CaPd₂Ag₄ (I4/mmm) by DFT-PBEsol -> atomic volume 18.0 A^3/atom
Ta₂VCo₂Ru (C2/m) by WC -> atomic volume 13.6 A^3/atom
ordered Ge₀.₂₅Si₀.₇₅ (P6̄m2), -2% biaxial strain in the (0001) plane by r2SCAN-L -> atomic volume 19.9 A^3/atom
ordered Ga₁.₅Al₀.₅NSb (Cmm2) by DFT-PBEsol -> atomic volume 18.4 A^3/atom
Cu₃Sn (I4/mmm) by MACE-MPA-0 (machine-learned potential) -> atomic volume 14.4 A^3/atom [experiment: Cu3Sn (Cmcm): volume 14.29 Å³/atom (293 K, diffraction)]
MgOF (C2/m) by DFT-PBEsol -> atomic volume 9.9 A^3/atom
NbN (Fm-3m) by hybrid DFT (HSE06) -> atomic volume 10.5 A^3/atom [experiment: volume 10.52 Å³/atom (diffraction)]
ordered SiS₀.₅Te₁.₅ (Cm) by r2SCAN+rVV10 -> atomic volume 32.9 A^3/atom